Calculated properties

Calculations on WSeS (P-6m2, #187) (4 + 4 superlattice) with DFT-LDA yield a theoretical band gap of 0.51 eV. In the lab, WSeS (P3m1) shows an optical gap of 1.89 eV (film, 1 layer, 4 K, reflectance contrast and photoluminescence).

With PBE+D3(BJ)-ATM, we obtain for a freestanding sheet of MoSTe (two layers, parallel, Te over Mo) a theoretical band gap of 0.00 eV.

With PBE0, we obtain for NbTaScLaO8 (I-4, #82) (1 + 1 superlattice) a theoretical band gap of 5.99 eV.

Calculations on Mo2Ta2CN (P2/m, #10) with revPBE yield a theoretical band gap of 0.00 eV.